DFT results

At the GGA-PBEsol level, La2CoO4 (space group I4/mmm) (+1% biaxial strain in the (001) plane) shows a volume of 13 Å³ per atom. In experiments on unstrained La2CoO4 (Cmce), the volume is 13.50 Å³/atom (diffraction). At the GGA-PBEsol level, rhombohedral KO₃Cl (space group R3m, #160) shows a hole mass (harmonic mean over directions) of 3.256 m_e. According to PBE+D3(BJ), SbGaSe2Te (space group Cm) has a lattice constant a of 18.74 Å, a lattice constant b of 3.943 Å, a lattice constant c of 6.905 Å, a density of 6.255 g/cm³, a mean distance to the nearest neighbour of 2.722 Å and a β of the conventional cell of 96.83 °. According to r2SCAN meta-GGA, Fe2As3O10 (space group P21/m) has a largest spin moment on one atom of 3.960 μB.